At the DFT-PBE level, HfTiGe2 (Pmmn) shows a lattice parameter a of 3.817 Å, a unit-cell edge length b of 7.542 Å, a c of 4.898 Å, a crystal density of 8.753 g/cc and an average nearest-neighbour interatomic distance of 2.668 Å.
At the DFT-PBE level, YCrB2 (P6_3/mmc) shows a lattice parameter a of 3.431 Å and a c of 10.39 Å.
At the DFT-r2SCAN level, NaZnF3 (Pnma) shows a lattice parameter a of 5.593 Å, a unit-cell edge length b of 7.706 Å, a c of 5.355 Å, a crystal density of 4.183 g/cc, an average nearest-neighbour interatomic distance of 2.074 Å and a shortest Na–neighbor distance in the first coordination shell of 2.256 Å. When NaZnF3 (Pnma) is measured, a = 5.579, b = 7.765, c = 5.409 Å (293 K, diffraction, on the paper's own axes).
At the DFT-PBE level, Mo2Ta2CN3 (P3m1) shows a lattice parameter a of 2.928 Å, a c of 11.52 Å, a crystal density of 11.81 g/cc and an average nearest-neighbour interatomic distance of 2.202 Å.
At the DFT-r2SCAN level, Pb3ZrTi2O9 (Cmmm) (at 5 GPa) shows a lattice parameter a of 5.623 Å, a unit-cell edge length b of 16.85 Å, a c of 3.999 Å, a crystal density of 8.351 g/cc, an average nearest-neighbour interatomic distance of 2.080 Å and a shortest Pb–neighbor distance in the first coordination shell of 2.523 Å.
According to DFT-PBEsol, NbNiGe2Si2 (C2) (at 10 GPa) has a lattice parameter a of 4.594 Å, a unit-cell edge length b of 8.024 Å, a c of 4.940 Å, a crystal density of 7.167 g/cc, an average nearest-neighbour interatomic distance of 2.575 Å and a shortest Ge–neighbor distance in the first coordination shell of 2.574 Å.
At the DFT-PBEsol level, rutile HfO2 (P4_2/mnm) ((001) in-plane biaxial strain of +1.6%) shows a lattice parameter a of 4.888 Å, a c of 3.167 Å, a crystal density of 9.238 g/cc, an average nearest-neighbour interatomic distance of 2.081 Å, a shortest O–neighbor distance in the first coordination shell of 2.081 Å and a d_max from O to its first coordination shell of 2.106 Å. In the lab, unstrained HfO2 (tetragonal, P42/nmc) shows a density of 10 g/cm³ (high-temperature form).
According to DFT-PBE, SnSi3 (P-4m2) ((001) in-plane biaxial strain of -3%) has a lattice parameter a of 3.939 Å, a c of 5.925 Å, a crystal density of 3.667 g/cc, an average nearest-neighbour interatomic distance of 2.422 Å, a shortest Sn–neighbor distance in the first coordination shell of 2.558 Å and a d_max from Sn to its first coordination shell of 2.558 Å.
According to DFT (LDA), Al3P3N8 (P-6) (under 15 GPa) has a lattice parameter a of 7.558 Å, a c of 2.799 Å, a crystal density of 3.429 g/cc, an average nearest-neighbour interatomic distance of 1.632 Å and a mean bond length between the P site and its 4 nearest neighbours of 1.640 Å.
According to DFT-PBE, HfTiS4 (Pc) has a lattice parameter a of 6.033 Å, a unit-cell edge length b of 6.188 Å, a c of 6.290 Å, a crystal density of 5.087 g/cc, an average nearest-neighbour interatomic distance of 2.457 Å and an angle between the a and c axes of the conventional cell of 99.68 °.
According to DFT-PBEsol, Cu2InAlO4 (P-6m2) (-1% [0001] uniaxial strain) has a lattice parameter a of 3.081 Å, a c of 22.84 Å, a crystal density of 5.886 g/cc, an average nearest-neighbour interatomic distance of 1.884 Å, a shortest Cu–neighbor distance in the first coordination shell of 1.823 Å and a d_max from Cu to its first coordination shell of 1.831 Å.
According to DFT-PBEsol, Na2CoGaO4 (C2/m) (+0.8% uniaxial strain along [010]) has a lattice parameter a of 10.59 Å, a unit-cell edge length b of 2.963 Å, a c of 5.071 Å, a crystal density of 5.044 g/cc, an average nearest-neighbour interatomic distance of 2.045 Å and a shortest Ga–neighbor distance in the first coordination shell of 1.997 Å.